DFT results

rev-vdW-DF2 gives Mn<sub>2</sub>PBr (R3m, No. 160) (at 1.5 GPa) a cell volume per atom of 19 Å^3/atom.

In experiments on FeSe2 (Pnnm), the volume is 16.48 Å³/atom (50 K, diffraction). PBEsol gives marcasite-type FeSe2 (Pnnm) (remark: doubtful) a cell volume per atom of 16 Å^3/atom.

PET-MAD-S 1.6 (machine-learned potential) gives PbSnSSe (R3m) (+1% biaxial strain in the (0001) plane) a cell volume per atom of 27 Å^3/atom.

Experiment gives MgS (Fm-3m) a volume of 17.61 Å³/atom (diffraction). PET-OMAD-S (machine-learned potential) gives wurtzite magnesium sulphide (P6<sub>3</sub>mc, No. 186) a cell volume per atom of 23 Å^3/atom.

When NaNiO2 (C2/m) is measured, the volume is 9.98 Å³/atom (diffraction). PBEsol predicts that O'3-sodium nickelate has a cell volume per atom of 10 Å^3/atom.

Stillinger-Weber (force field) predicts that Zn2SSe (P3m1) (-4.5% biaxial strain in the (0001) plane) has a cell volume per atom of 20 Å^3/atom.

PBEsol predicts that Al<sub>3</sub>Ga<sub>2</sub>InP<sub>6</sub> (Cm, No. 8) (+0.8% uniaxial deformation along [001]) has a cell volume per atom of 21 Å^3/atom.

PBE+U gives Fe<sub>3</sub>AsO<sub>7</sub> (R3m, No. 160) a cell volume per atom of 13 Å^3/atom.

PBE gives bismuth antimonide (BiSb) (P2<sub>1</sub>/m, No. 11) a cell volume per atom of 35 Å^3/atom.

PET-OMat-S (machine-learned potential) gives GaAu<sub>2</sub>Gd<sub>2</sub>P (P-6m2, No. 187) (at 6 GPa) a cell volume per atom of 20 Å^3/atom.

PET-OMAD-S (machine-learned potential) predicts that In2AlBP4 (Cm) has a cell volume per atom of 20 Å^3/atom.

Measurements on unstrained SiC (P63mc) find a volume of 10.34 Å³/atom (diffraction). WC predicts that 2H-silicon carbide (-1.5% uniaxial deformation along [0001]) has a cell volume per atom of 10 Å^3/atom.

PET-OMAD-S (machine-learned potential) gives Al<sub>5</sub>Nb (P6<sub>3</sub>22, No. 182) a cell volume per atom of 16 Å^3/atom.

PBE+D3(BJ) predicts that ordered Cd<sub>0.5</sub>Hg<sub>0.5</sub>Se<sub>0.5</sub>Te<sub>0.5</sub> (R3m, No. 160) has a cell volume per atom of 32 Å^3/atom.

Experimentally, unstrained Ta2O5 (Pmmm) has a volume of 12.73 Å³/atom (diffraction). PBEsol predicts that tantala (Ta<sub>2</sub>O<sub>5</sub>) (Pmm2, No. 25) (+1% uniaxial deformation along [001]) has a cell volume per atom of 12 Å^3/atom.

As measured, HgTe (F-43m) at ambient pressure has a volume of 33.70 Å³/atom (diffraction). PBEsol predicts that rock-salt mercuric telluride (Fm-3m, No. 225) (at 0.5 GPa) has a cell volume per atom of 27 Å^3/atom.